DFT results

Q: What does optB88-vdW give for W2STeSe2 (space group Cm, no. 8)?
A: The E$_{f}$ is -0.51 eV per atom.

Q: What does LDA give for T′-phase lanthanum copper oxide (+3% biaxial strain in the (110) plane, other dimensions held)?
A: The DOS within ~0.2 eV of E$_{F}$ is 0.148 states/eV per atom, the strain-induced change in total energy is 25.53 meV per atom and the mean biaxial stress (tension positive) is 9.208 GPa.

Task: estimate the r2SCAN+rVV10 result for delafossite CoPdO$_{2}$ (space group R$\bar{3}$m) (at 2.5 GPa).
Answer: mean atomic volume 10.0 Å³/atom

Task: estimate the r2SCAN+SOC result for InB$_{3}$N$_{2}$As$_{2}$ (space group P3m1).
Answer: DOS within ~0.2 eV of E$_{F}$ 0.056 states/eV per atom

Task: estimate the MS2 result for ZnMg$_{4}$Ag (space group Cmmm) (remark: doubtful: it includes the strain energy of another functional's geometry).
Answer: ΔH$_{mix}$ relative to AgZn$_{5}$ (P$\bar{6}$2m) and AgMg$_{5}$ (P$\bar{6}$2m) -17.69 meV per atom

Task: estimate the LDA result for Cu$_{2}$RuW (space group Amm2).
Answer: calculated bandgap 0.00 eV

Q: What does PBEsol give for CdNi$_{6}$Nb (space group P4/mmm)?
A: The DOS within ~0.2 eV of E$_{F}$ is 0.870 states/eV per atom, the Hill-averaged shear modulus G$_{H}$ is 86.54 GPa, the E$_{Hill}$ is 227.0 GPa, the C$_{11}$ is 276.3 GPa, the C$_{12}$ is 166.1 GPa and the C$_{13}$ is 163.1 GPa.

Task: estimate the vdW-DF3-opt1 result for Zn$_{2}$Cd$_{2}$SeTe$_{3}$ (space group P3m1).
Answer: E$_{f}$ -0.41 eV per atom

Q: What does r2SCAN give for InAl4N3As2 (space group R3m)?
A: The calculated bandgap is 0.00 eV.

Experimentally, ScS (NaCl type, Fm-3m) has a formation enthalpy of -413 kJ/mol (298 K).
Q: What does HSE06 give for ScS (space group P63/mmc) (remark: doubtful: it includes the strain energy of another functional's geometry)?
A: The E$_{f}$ is -1.97 eV per atom.

Q: What does SCAN+rVV10 give for HfSeTe (space group P3m1) (+3% biaxial strain in the (0001) plane)?
A: The calculated direct gap E$_{g}$,dir is 0.996 eV.

Task: estimate the PET-OMAD-S+D3(BJ) (machine-learned potential) result for SnAl$_{2}$ZnN$_{4}$ (space group I$\bar{4}$).
Answer: Hill-averaged shear modulus G$_{H}$ 83.93 GPa, E$_{Hill}$ 217.2 GPa, C$_{11}$ 241.6 GPa, C$_{12}$ 147.3 GPa, C$_{13}$ 142.3 GPa and C$_{33}$ 235.9 GPa

Task: estimate the HSE06 result for ZnAlGaSe2STe (space group P1).
Answer: lowest optical-branch frequency at the BZ center (negative for an imaginary mode) 76.24 cm⁻¹

Task: estimate the SCAN+rVV10 result for PtSeS (space group P2/m).
Answer: calculated direct gap E$_{g}$,dir 0.980 eV

Q: What does r2SCAN give for LiPd$_{7}$ (space group Fm$\bar{3}$m) (on the lattice of Pd7Ni)?
A: The DOS within ~0.2 eV of E$_{F}$ is 1.419 states/eV per atom.

Q: What does LDA give for ZnCd$_{2}$SeTe$_{2}$ (space group I$\bar{4}$m2) (on the lattice of Hg2ZnSeTe2) (remark: without LO-TO splitting)?
A: The highest optical phonon frequency at Γ is 190 cm⁻¹.

When ZnMgO2 (alloy, P63mc) is measured, the band gap is 4.5 eV (film).
Task: estimate the DD-RSH-CAM result for ZnMgO$_{2}$ (space group P4/nmm).
Answer: calculated direct gap E$_{g}$,dir 6.029 eV

Task: estimate the rVV10 result for ZrMoS4 (space group Pm).
Answer: mean atomic volume 20.3 Å³/atom

Task: estimate the LDA result for B$_{5}$As$_{2}$P$_{3}$ (space group R3m).
Answer: mean atomic volume 12.1 Å³/atom

Task: estimate the r2SCAN result for Ta2Nb2CN (space group P3m1) (+2% biaxial strain in the (11-20) plane, other dimensions held).
Answer: DOS within ~0.2 eV of E$_{F}$ 0.394 states/eV per atom, strain-induced change in total energy 20.16 meV per atom and mean biaxial stress (tension positive) 11.14 GPa

Task: estimate the B1WC result for LiSr2PO (space group P4/mmm).
Answer: calculated bandgap 0.77 eV

Q: What does HSE06 give for PbSnPt$_{2}$Mg$_{4}$Sr$_{2}$ (space group Amm2)?
A: The mean atomic volume is 25.2 Å³/atom.

Q: What does PBEsol give for PtNi$_{5}$Cr$_{2}$ (space group I4/mmm) (remark: doubtful)?
A: The net magnetization is 0.55 μB per atom.

Task: estimate the WC result for Hf$_{2}$CN (space group I4$_{1}$/amd).
Answer: E$_{f}$ -1.68 eV per atom

Q: What does optB88-vdW give for Al$_{4}$In$_{2}$AsP$_{3}$Sb$_{2}$ (space group C2)?
A: The CBM effective mass is 0.10 m_0.

Q: What does PET-OMat-S (machine-learned potential) give for ZrAuAl (space group Cmcm)?
A: The max. Γ phonon freq. (computed cell) is 313.0 cm⁻¹.

Q: What does LDA give for BaSrMgAs2 (space group Cm)?
A: The E$_{f}$ is -1.18 eV per atom.

Task: estimate the r2SCAN result for Bi$_{2}$Ti$_{4}$SbAs$_{5}$ (space group Pm).
Answer: mean atomic volume 19.4 Å³/atom

Task: estimate the r2SCAN result for HfVAl (space group P4/nmm).
Answer: DOS within ~0.2 eV of E$_{F}$ 0.812 states/eV per atom, directionally averaged bare plasma frequency 4.436 eV, in-plane Drude plasma frequency 4.760 eV, Drude ħω_p (c-axis component) 3.704 eV, ⟨ρλ⟩ (orientational average) 10.29 10⁻¹⁶ Ω m² and basal-plane ρλ 8.793 10⁻¹⁶ Ω m²

Task: estimate the r2SCAN result for Ga$_{4}$InN$_{5}$ (space group Imm2).
Answer: polycrystalline transverse sound velocity 3.890 km s⁻¹ and elastic Debye temperature θ$_{D}$ 560.4 K

Q: What does HSE06 give for OsBaO$_{3}$ (space group Pm$\bar{3}$m) (at 8 GPa)?
A: The lowest optical-branch frequency at the BZ center (negative for an imaginary mode) is 136.9 cm⁻¹.

When unstrained InAs (F-43m) is measured, the volume is 27.79 Å³/atom (diffraction).
Task: estimate the PBEsol result for wurtzite indium(III) arsenide (-0.8% uniaxial strain along [0001]).
Answer: mean atomic volume 28.1 Å³/atom